Calculated properties

- orthorhombic intermetallic CoCu2Al3 [Fmm2, orthorhombic], under 10 GPa pressure: PW91 DOS near E_F (about ±0.2 eV) 0.447 states/eV per atom
- monoclinic IrNi3GeSi3 [Pm, monoclinic]: DFT-PBEsol DOS near E_F (about ±0.2 eV) 0.271 states/eV per atom
- tetragonal intermetallic Sc2V2PtCu [P4/mmm, tetragonal], under 12 GPa pressure: DFT (LDA) DOS near E_F (about ±0.2 eV) 0.882 states/eV per atom
- orthorhombic tin germanide SnGe7 [Amm2, orthorhombic]: optB88-vdW DOS near E_F (about ±0.2 eV) 0.059 states/eV per atom
- CsCl-type NiSi: BLYP DOS near E_F (about ±0.2 eV) 0.391 states/eV per atom, Fermi-surface average of v_F 6.537 10⁵ m/s, energy relative to the P213 phase 133.1 meV/atom
- trigonal SrGeCO [P3m1, trigonal]: rSCAN DOS near E_F (about ±0.2 eV) 0.949 states/eV per atom, Fermi-surface average of v_F 2.021 10⁵ m/s
- monoclinic iridium platinum nickel silicide IrPtNi2Si4 [Pm, monoclinic], uniaxially strained by -0.5% along [001]: DFT-PBEsol DOS near E_F (about ±0.2 eV) 0.265 states/eV per atom, strain energy per atom 0.205 meV/atom, axial stress under uniaxial loading (tensile positive) -0.956 GPa
- epsilon-Ti2N, uniaxially strained by +1.5% along [100]: DFT-PBE DOS near E_F (about ±0.2 eV) 0.493 states/eV per atom, strain energy per atom 1.529 meV/atom, axial stress under uniaxial loading (tensile positive) 2.596 GPa
- monoclinic intermetallic Ag5In4Sn [Cm, monoclinic], biaxially strained by +2% in the (010) plane, cell otherwise fixed: r²SCAN+D3(BJ) DOS near E_F (about ±0.2 eV) 0.330 states/eV per atom
- tetragonal intermetallic ZnPbBi2 [P4/mmm, tetragonal]: DFT-PBE DOS near E_F (about ±0.2 eV) 0.504 states/eV per atom, Fermi-surface average of v_F 10.03 10⁵ m/s
- diamond cubic Sn, +0.5% biaxial strain parallel to (001): DFT-PBE DOS near E_F (about ±0.2 eV) 0.089 states/eV per atom, strain energy per atom 0.234 meV/atom, half-trace of the in-plane stress tensor (compression negative) 0.255 GPa
- monoclinic intermetallic NbW3 [P2/m, monoclinic]: SCAN DOS near E_F (about ±0.2 eV) 0.368 states/eV per atom, Fermi-surface average of v_F 8.204 10⁵ m/s
- rhombohedral intermetallic MnFeCo3Pt3 [R-3m, rhombohedral], in the unit cell of MnFeCo3Ni3: DFT-PBEsol (remark: doubtful) DOS near E_F (about ±0.2 eV) 1.088 states/eV per atom, spin polarisation near the Fermi level 9.26 %
- orthorhombic tantalum tungsten carbide TaWC2 [Pmm2, orthorhombic], -1% biaxial strain parallel to (001): rSCAN DOS near E_F (about ±0.2 eV) 0.588 states/eV per atom, Fermi-surface average of v_F 3.766 10⁵ m/s
- hexagonal Ni3N, -2% biaxial strain parallel to (0001): DFT-PBE DOS near E_F (about ±0.2 eV) 0.622 states/eV per atom, strain energy per atom 6.953 meV/atom, half-trace of the in-plane stress tensor (compression negative) -5.702 GPa
- rhombohedral indium gallium antimonide In3Ga2Sb5 [R3m, rhombohedral], biaxially strained by +1.5% in the (0001) plane, cell otherwise fixed: DFT-PBEsol (remark: doubtful) DOS near E_F (about ±0.2 eV) 0.040 states/eV per atom
- PdCoGe [P63/mmc]: DFT-PBEsol (remark: not the ground state) DOS near E_F (about ±0.2 eV) 0.833 states/eV per atom
- cubic lithium arsenide Li3As [Pm-3m, cubic]: DFT-PBE DOS near E_F (about ±0.2 eV) 0.466 states/eV per atom, Hill-averaged shear modulus G_H 19.35 GPa, E_Hill 49.16 GPa, stiffness matrix element C11 53.93 GPa, stiffness matrix element C12 26.54 GPa, stiffness matrix element C44 24.39 GPa
- orthorhombic GeSi2C2Sn [Imm2, orthorhombic]: DFT-PBEsol DOS near E_F (about ±0.2 eV) 0.249 states/eV per atom
- rhombohedral SnSiGe2 [R3m, rhombohedral]: DFT-PBE (remark: doubtful) DOS near E_F (about ±0.2 eV) 0.045 states/eV per atom
- hexagonal zirconium molybdenum nitride ZrMoN2 [P-6m2, hexagonal]: DFT-r2SCAN DOS near E_F (about ±0.2 eV) 0.428 states/eV per atom, Fermi-surface average of v_F 2.742 10⁵ m/s
- tetragonal intermetallic CuGaSn [I4mm, tetragonal]: SCAN DOS near E_F (about ±0.2 eV) 0.370 states/eV per atom, Fermi-surface average of v_F 12.05 10⁵ m/s
- B2 NiAl, uniaxially strained by +2% along [111]: DFT-PBE DOS near E_F (about ±0.2 eV) 0.427 states/eV per atom, Fermi-surface average of v_F 7.206 10⁵ m/s, strain energy per atom 3.922 meV/atom, axial stress under uniaxial loading (tensile positive) 5.292 GPa
- rhombohedral Pb2Si3C3Sn2 [R3m, rhombohedral]: DFT-r2SCAN DOS near E_F (about ±0.2 eV) 0.200 states/eV per atom
- monoclinic TaSnS2Se2 [C2/m, monoclinic], in the unit cell of TaPtS2Se2: PBE+D3(BJ) DOS near E_F (about ±0.2 eV) 0.337 states/eV per atom
- TaMoSeTe3, two-dimensional crystal, +1% in-plane uniaxial strain perpendicular to the shortest lattice vector: rev-vdW-DF2 DOS near E_F (about ±0.2 eV) 0.763 states/eV per atom, strain energy per atom 0.855 meV/atom, in-plane uniaxial stress (+ tensile, − compressive) 0.754 N/m
- L10 FePd: DFT-PBEsol DOS near E_F (about ±0.2 eV) 0.691 states/eV per atom, Fermi-surface average of v_F 4.644 10⁵ m/s, spin polarisation near the Fermi level -60.66 %, maximum spin magnetic moment on a single atom 3.002 Bohr magnetons [observed: ordered moment = 3.01 μB (for Fe, extrapolated from room temperature to 0 K, by neutron diffraction)]
- Ge3Sn [Fm-3m]: DFT (LDA) DOS near E_F (about ±0.2 eV) 0.525 states/eV per atom, Fermi-surface average of v_F 12.23 10⁵ m/s
- Ti2AlC MAX phase [P63/mmc, hexagonal], under 12 GPa pressure: DFT-r2SCAN DOS near E_F (about ±0.2 eV) 0.321 states/eV per atom
- α-Mg, biaxially strained by +2% in the (0001) plane, cell otherwise fixed: PW91 DOS near E_F (about ±0.2 eV) 0.431 states/eV per atom, Fermi-surface average of v_F 10.05 10⁵ m/s, strain energy per atom 4.171 meV/atom, half-trace of the in-plane stress tensor (compression negative) 1.459 GPa
- rhombohedral GaBAsSb [R3m, rhombohedral], under 7.5 GPa pressure: DFT-r2SCAN DOS near E_F (about ±0.2 eV) 0.316 states/eV per atom, Fermi-surface average of v_F 9.983 10⁵ m/s
- hexagonal manganese arsenide Mn2As [P-62m, hexagonal]: optB86b-vdW DOS near E_F (about ±0.2 eV) 0.939 states/eV per atom, spin polarisation near the Fermi level -63.60 %, maximum spin magnetic moment on a single atom 3.014 Bohr magnetons [observed: Mn2As (tetragonal): ordered moment = 3.5 μB (powder, for Mn, Mn(II) site, neutron diffraction)]